InPbSi (P63/mmc)
functional: PET-MAD-S 1.6 (machine-learned potential)
cell volume per atom: 24.7 Å³ per atom

ordered Sn0.5Ge0.5Se (Pmn2_1, orthorhombic), +1.2% equibiaxial strain in (010)
functional: LDA
E(ε) − E(0): 1.942 meV atom⁻¹
average in-plane stress (tensile positive): 1.062 GPa

SbI3, sheet, +0.8% biaxial strain in its plane
functional: HSE06@PBE
VBM depth below vacuum: 6.61 eV

ordered Cd0.2Zn0.8S (R3m, rhombohedral), biaxially strained by +2.4% in the (10-10) plane, cell otherwise fixed
functional: GGA-PBEsol
nearest-neighbor distance averaged over all atoms: 2.376 Å
distance from zinc to the closest atom in its first coordination shell: 2.355 Å
longest Zn–neighbour distance in the first coordination sphere: 2.385 Å

AlIn2GaN2As2 (P2), +1.6% uniaxial strain along [010]
functional: MACE-MPA-0 (machine-learned potential)
E(ε) − E(0): 0.853 meV atom⁻¹
axial stress under uniaxial loading (tensile positive): 0.913 GPa

BiPO4 (Cmmm)
functional: r²SCAN
cell volume per atom: 11.5 Å³ per atom
lab value: BiPO4 (P21/m): volume 13.44 Å³/atom (diffraction)

ordered In0.25Ga0.25Al0.5Sb (Cm, monoclinic)
functional: HSE06@PBE
calculated smallest valence-to-conduction band gap at the same k-point: 0.948 eV

t-HfO2, -3% equibiaxial strain in (001)
functional: revPBE
calculated smallest valence-to-conduction band gap at the same k-point: 4.965 eV
lab value: unstrained HfO2 (phase not stated): smallest direct gap 5.9 eV